With DFT-PBEsol, we obtain for Pb3Sn3S2Se4 (P-3m1) (+1.5% uniaxial strain along [1-100]) (remark: without LO-TO splitting) a highest optical phonon frequency at Γ of 223 cm⁻¹.

With DFT-PBEsol, we obtain for ordered In₀.₅Al₀.₂₅Ga₀.₂₅As₀.₅Sb₀.₅ (Pm) ((001) in-plane biaxial strain of +3%, no out-of-plane cell relaxation) (remark: without LO-TO splitting) a highest optical phonon frequency at Γ of 302 cm⁻¹.

With DFT-PBEsol, we obtain for Nb₂Ru (P3̄m1) (at a pressure of 2 GPa) (remark: without LO-TO splitting) a highest optical phonon frequency at Γ of 252 cm⁻¹.

With DFT-PBEsol, we obtain for chalcopyrite GeP₂Zn (I4̄2d) (remark: without LO-TO splitting) a highest optical phonon frequency at Γ of 388 cm⁻¹. As measured, it has a highest zone-centre phonon of 399 cm⁻¹ (optical phonon spectroscopy).

With r²SCAN+D3(BJ), we obtain for AsISrZn (R3̄m) (remark: without LO-TO splitting) a highest optical phonon frequency at Γ of 209 cm⁻¹.

With DFT-HSE06, we obtain for Al₂MoPt (P4/mmm) (remark: doubtful: differences from other cells or methods may come from unequal k-meshes, smearings or other settings; without LO-TO splitting) a highest optical phonon frequency at Γ of 345 cm⁻¹.

With DFT (LDA), we obtain for Br₂CdCl₂Rb₂ (I4/mmm) (remark: without LO-TO splitting) a highest optical phonon frequency at Γ of 275 cm⁻¹.

Calculations on Cu₃Ti (Pm3̄m) with DFT-HSE06 (remark: doubtful; without LO-TO splitting) yield a highest optical phonon frequency at Γ of 235 cm⁻¹.

With DFT-PBEsol, we obtain for W3RuN4 (P-3m1) (remark: without LO-TO splitting) a highest optical phonon frequency at Γ of 626 cm⁻¹.

Calculations on AsMgPd₂ (Fm3̄m) with DFT-PBEsol (remark: without LO-TO splitting) yield a highest optical phonon frequency at Γ of 259 cm⁻¹.

With optB88-vdW, we obtain for WAlS4 (Cmmm) (+5.4% shear strain between [100] and [001]) (remark: without LO-TO splitting) a highest optical phonon frequency at Γ of 457 cm⁻¹.

Calculations on Ge₂Si₂VW (C2/m) with PET-MAD-S 1.6 (machine-learned potential) (remark: without LO-TO splitting) yield a highest optical phonon frequency at Γ of 379 cm⁻¹.

Calculations on 1T-ZrTe2 (P-3m1) (+3% uniaxial strain along [11-20]) with r²SCAN+D3(BJ) (remark: without LO-TO splitting) yield a highest optical phonon frequency at Γ of 213 cm⁻¹.

Calculations on MnNiSe₂ (P4̄m2) with r²SCAN+rVV10 (remark: doubtful: it relaxed to a cell whose proportions differ from the given one's by over 8%; without LO-TO splitting) yield a highest optical phonon frequency at Γ of 263 cm⁻¹.

Calculations on ordered In₀.₅Al₀.₅P₀.₂₅Sb₀.₇₅ (P3m1) with PET-MAD-S 1.6 (machine-learned potential) (remark: without LO-TO splitting) yield a highest optical phonon frequency at Γ of 404 cm⁻¹.

With DFT-PBEsol, we obtain for V2PdN (R3m) (remark: without LO-TO splitting) a highest optical phonon frequency at Γ of 657 cm⁻¹.

With PET-MAD-S 1.6 (machine-learned potential), we obtain for GaGeSr₂ (Amm2) (remark: without LO-TO splitting) a highest optical phonon frequency at Γ of 185 cm⁻¹.

With DFT-HSE06, we obtain for Ba₃O₄Pt (I4/mmm) ((001) plane strained biaxially by -0.5%) (remark: without LO-TO splitting) a highest optical phonon frequency at Γ of 654 cm⁻¹.

Calculations on AlGaS₂Se (Cm) with HSE12 (remark: without LO-TO splitting) yield a highest optical phonon frequency at Γ of 505 cm⁻¹.

With DFT-PBEsol, we obtain for Cd₄HgS₆Zn (P3m1) (remark: without LO-TO splitting) a highest optical phonon frequency at Γ of 320 cm⁻¹.

Calculations on ordered InP₀.₇₅Sb₀.₂₅ (Pmm2) with GFN1-xTB (tight binding) (remark: without LO-TO splitting) yield a highest optical phonon frequency at Γ of 337 cm⁻¹.

With PET-OMat-S (machine-learned potential), we obtain for InMg₅Pd (P4/mmm) (remark: without LO-TO splitting) a highest optical phonon frequency at Γ of 262 cm⁻¹.

Calculations on Pb3Sn3Se2Te4 (C2/m) with SevenNet-0 (machine-learned potential) (remark: without LO-TO splitting) yield a highest optical phonon frequency at Γ of 121 cm⁻¹.

With DFT-r2SCAN, we obtain for Cu₂Nb₃ (I4/mmm) (at a pressure of 4 GPa) (remark: without LO-TO splitting) a highest optical phonon frequency at Γ of 260 cm⁻¹.

With SOGGA, we obtain for CFe₂Ga₂Y (P4/mmm) ((001) plane strained biaxially by +3%) (remark: without LO-TO splitting) a highest optical phonon frequency at Γ of 463 cm⁻¹.

Calculations on B27 SiTi with PET-MAD-S 1.6 (machine-learned potential) (remark: without LO-TO splitting) yield a highest optical phonon frequency at Γ of 448 cm⁻¹.

With rVV10, we obtain for Pt5S3Se5Te2 (P3m1) (-2% biaxial strain in the (0001) plane) (remark: without LO-TO splitting) a highest optical phonon frequency at Γ of 292 cm⁻¹.

With DFT-PBEsol, we obtain for Ba₂CuZn (R3m) (at a pressure of 3 GPa) (remark: without LO-TO splitting) a highest optical phonon frequency at Γ of 179 cm⁻¹.

With PET-OMat-S (machine-learned potential), we obtain for Pd₂ScZn (P4/mmm) (remark: without LO-TO splitting) a highest optical phonon frequency at Γ of 213 cm⁻¹.

With DFT-HSE06, we obtain for LuScTa2O8 (I-4m2) (remark: without LO-TO splitting) a highest optical phonon frequency at Γ of 975 cm⁻¹.

With DFT-PBEsol, we obtain for GeNbRu₄Zn₂ (P4/mmm) (remark: without LO-TO splitting) a highest optical phonon frequency at Γ of 263 cm⁻¹.

With MACE-MPA-0+D3(BJ) (machine-learned potential), we obtain for ordered KAl₀.₅In₀.₅O₂ (P2/m) (remark: without LO-TO splitting) a highest optical phonon frequency at Γ of 545 cm⁻¹.